| formula | space group | case | observed | theory | remark | result |
|---|---|---|---|---|---|---|
| InAu<sub>2</sub>Sb<sub>2</sub> | I4/mmm | - | - | DFT-PBE | - | formation energy per atom 0.0 eV per atom |
| MgPbO<sub>2</sub> | P4mm | - | - | PBE0@PBE | - | theoretical smallest direct gap 3.662 eV |
| monoclinic InSe | - | - | InSe (γ (InSe-I)): band gap = 1.27 eV (298 K) | HSE06+D3(BJ) | - | theoretical energy band gap 1.2 eV |
| Zr<sub>2</sub>As<sub>3</sub>PS<sub>12</sub> | Pm | +0.75% shear strain between [001] and [010] | - | DFT-PBE | - | directionally averaged hole effective mass (harmonic mean) 0.900 m_e; strain energy per atom 0.027 meV per atom; shear stress 0.042 GPa |
| ScAlO<sub>3</sub> | C2/m | -0.75% biaxial strain in the (001) plane | unstrained ScAlO3 (perovskite, Pnma): density = 4.28 g/cm³ | DFT (LDA) | - | unit-cell parameter a 10.77 Å; lattice constant b 2.941 Å; c-axis length 6.511 Å; mass density 3.985 g/cm3; average nearest-neighbor distance ⟨d<sub>NN</sub>⟩ 1.892 Å; shortest O nearest-neighbour distance 1.780 Å |
| Al<sub>2</sub>NP | P-6m2 | - | - | HSE03 | - | theoretical smallest direct gap 0.450 eV |
| ZnCdGaAl3O8 | R3m | +0.75% biaxial strain in the (0001) plane | - | DFT-PBEsol | doubtful | directionally averaged hole effective mass (harmonic mean) 1.657 m_e |
| Hf<sub>2</sub>ZrTaSe<sub>8</sub> | - | free-standing 2D crystal, +0.5% uniaxial strain in its plane, at right angles to a shortest lattice vector | - | DFT-PBEsol | - | unit-cell parameter a 3.632 Å; lattice constant b 12.68 Å; average nearest-neighbor distance ⟨d<sub>NN</sub>⟩ 2.623 Å; thickness d from the bottommost to the topmost atom 3.229 Å; shortest Ta nearest-neighbour distance 2.591 Å; maximum distance from Ta to its first-shell neighbors 2.601 Å |
| LaAlO<sub>3</sub> | I4/mcm | +3% uniaxial strain along [001] | - | PET-MAD-S 1.6 (machine-learned potential) | - | lowest q = 0 optical phonon frequency ν<sub>opt</sub> (minus sign if imaginary) 48.81 cm^-1 |
| B2 ScAl | Pm-3m | - | - | PET-OMAD-S (machine-learned potential) | - | arithmetic mean of the Voigt and Reuss shear moduli 43.71 GPa; VRH-averaged elastic modulus E 109.7 GPa; second-order elastic constant C<sub>11</sub> 92.82 GPa; second-order elastic constant C<sub>12</sub> 65.12 GPa; second-order elastic constant C<sub>44</sub> 89.63 GPa; ν<sub>VRH</sub> 0.254 |
| InGaSSe | P-6m2 | -1% uniaxial strain along [0001] | - | PBE+D3(BJ) | - | mean lateral strain ε<sub>lat</sub> 0.120 % |
| AgO | P4<sub>2</sub>/mmc | -0.75% biaxial strain in the (001) plane | unstrained AgO (P21/c): density = 7.483 g/cm³ (298 K) | DFT-PBEsol | - | unit-cell parameter a 3.202 Å; c-axis length 5.521 Å; mass density 7.266 g/cm3; average nearest-neighbor distance ⟨d<sub>NN</sub>⟩ 2.114 Å; shortest Ag nearest-neighbour distance 2.114 Å; maximum distance from Ag to its first-shell neighbors 2.114 Å |
| rock-salt InN | Fm-3m | +2.4% biaxial strain in the (001) plane, other dimensions held | - | MACE-MPA-0 (machine-learned potential) | - | lowest q = 0 optical phonon frequency ν<sub>opt</sub> (minus sign if imaginary) 86.49 cm^-1 |
| TiSiC<sub>2</sub> | P3m1 | - | - | RPBE | - | directionally averaged hole effective mass (harmonic mean) 0.423 m_e |
| GaSb | - | - | - | DFT (LDA) | - | average volume per atom 28 A^3/atom |
| trigonal Te | P3121 | at 4.5 GPa | - | r²SCAN+rVV10 | - | lowest q = 0 optical phonon frequency ν<sub>opt</sub> (minus sign if imaginary) 87.95 cm^-1 |
| Sr<sub>3</sub>HfTi<sub>2</sub>O<sub>9</sub> | P4/mmm | -0.8% biaxial strain in the (110) plane | - | DFT-PBEsol | - | theoretical energy band gap 1.8 eV |
| Sb<sub>2</sub>S<sub>3</sub> | C2/m | - | Sb2S3 (Pnma): smallest direct gap = 1.72 eV (single crystal, optical absorption) | r²SCANh | - | theoretical smallest direct gap 1.898 eV |
| Cs<sub>2</sub>SiCl<sub>2</sub>F<sub>4</sub> | I4/mmm | +1% biaxial strain in the (110) plane | - | DFT-PBEsol | - | m<sub>e</sub>* 0.50 m_e |
| CaMnO<sub>2</sub> | R-3m | on the lattice of EuMnO2 | - | r²SCAN+rVV10 | - | maximum spin magnetic moment on a single atom 4.545 μB |
| Sn<sub>5</sub>C<sub>4</sub>Ge | P3m1 | - | - | DFT-PBEsol | - | average volume per atom 18 A^3/atom |
| W<sub>2</sub>MoSi<sub>6</sub> | C2/m | +0.5% biaxial strain in the (010) plane | - | MACE-MPA-0 (machine-learned potential) | - | average volume per atom 14 A^3/atom |
| cubic antiperovskite Ca<sub>3</sub>GeO | Pm-3m | - | volume = 21.14 Å³/atom (diffraction) | DFT-PBEsol | - | average volume per atom 20 A^3/atom |
| HgZnGa4S8 | C2 | - | - | HSE06@PBE | - | theoretical energy band gap 2.6 eV |
| Ba<sub>2</sub>TiVO<sub>6</sub> | P4/mmm | - | - | DFT (r2SCAN) | - | average volume per atom 12 A^3/atom |
| Mg2HfTiO6 | Fm-3m | - | - | DFT-PBE | doubtful | directionally averaged hole effective mass (harmonic mean) 1.511 m_e |
| Pb<sub>3</sub>HfTi<sub>2</sub>O<sub>9</sub> | Cmmm | - | - | MACE-MPA-0+D3(BJ) (machine-learned potential) | without LO-TO splitting | top zone-centre optical mode 814 cm^-1 |
| AuAlSn<sub>2</sub>O<sub>6</sub> | Pmm2 | at 5 GPa | - | DFT-PBE | - | average volume per atom 13 A^3/atom |
| HfZrSi2O8 | P2 | - | - | TPSS | doubtful: it includes the strain energy of another functional's geometry | formation energy per atom -3.0 eV per atom |
| AuRuC<sub>2</sub>O<sub>6</sub> | R-3 | - | - | DFT (r2SCAN) | - | near-Fermi-level density of states (DOS, window half-width ≈ 0.2 eV) 0.266 states/eV per atom; spin polarization near E<sub>F</sub> -95.01 %; maximum spin magnetic moment on a single atom 0.722 μB |
| Ti<sub>3</sub>CN<sub>2</sub> | C2/m | C2/m order | - | GFN1-xTB (tight binding) | - | average volume per atom 9 A^3/atom |
| MgFeO<sub>2</sub> | R-3m | - | - | DFT-PBEsol | - | near-Fermi-level density of states (DOS, window half-width ≈ 0.2 eV) 0.407 states/eV per atom; Fermi velocity averaged over the Fermi surface 2.074 10⁵ m/s; spin polarization near E<sub>F</sub> -100 %; maximum spin magnetic moment on a single atom 3.485 μB |